Calculated properties

Crystal & Symmetry & Case & Method & Remark & Result & experimental value \\
\hline
Lu$_{2}$FeAl$_{3}$ & R-3m, No. 166 & - & r2SCAN+rVV10 & - & calculated E$_{g}$ 0.00 eV & - \\
ordered PbHf$_{0.5}$Ti$_{0.5}$O$_{3}$ & P4mm, No. 99 & - & GGA-PBE & without LO-TO splitting & highest Γ-point phonon frequency 762 1/cm & - \\
MgGeSe2 & P3m1 & - & GGA-PBE & - & formation enthalpy -0.66 eV atom⁻¹ & - \\
Ni$_{3}$GeO$_{4}$ & Cm, No. 8 & -1% uniaxial deformation along [001] & rev-vdW-DF2 & - & average volume per atom 9.8 A^3/atom & - \\
SrFe$_{4}$Sb$_{12}$ & Im-3, No. 204 & - & r2SCAN+rVV10 & - & net spin moment 0.12 μB per atom & - \\
delta-HAlO$_{2}$ & Pmn2$_{1}$, No. 31 & at a pressure of 5 GPa & GGA-PBE & without LO-TO splitting & highest Γ-point phonon frequency 2293 1/cm & HAlO2 (boehmite, orthorhombic, Cmc21) at ambient pressure: highest zone-centre phonon 3290 cm⁻¹ (powder, 300 K, FTIR) \\
CuAu-I ordered InGaAs2 & P-4m2 & +1.5% biaxial strain in the (001) plane, other dimensions held & vdW-DF-C09 & - & ΔE vs. the undeformed cell 4.798 meV per atom; mean in-plane stress σ$_{∥}$ (positive = tensile) 1.868 GPa & - \\
CsCl-type LaHg & Pm-3m, No. 221 & - & PET-OMAD-S (machine-learned potential) & - & average volume per atom 28.2 A^3/atom & volume 28.25 Å³/atom (diffraction) \\
Li$_{3}$Fe$_{4}$CoO$_{8}$ & P-1, No. 2 & - & PBE+U & - & net spin moment 0.25 μB per atom & - \\
fluorite-type CuAl$_{2}$ & - & - & GGA-PBEsol & - & B$_{0}$ 104 GPa & CuAl2 (I4/mcm): bulk modulus 117 GPa (powder, equation of state fit) \\
Ga$_{3}$Al$_{2}$BN$_{6}$ & Cm, No. 8 & at a pressure of 4 GPa & GGA-PBEsol & - & average volume per atom 9.9 A^3/atom & - \\
TaNBr & P-3m1 & +4.5% biaxial strain in the (0001) plane & PBE+D3(BJ) & - & DOS within ~0.4 eV of E$_{F}$ 0.547 states/eV per atom; ΔE vs. the undeformed cell 65.73 meV per atom; mean in-plane stress σ$_{∥}$ (positive = tensile) 12.37 GPa & - \\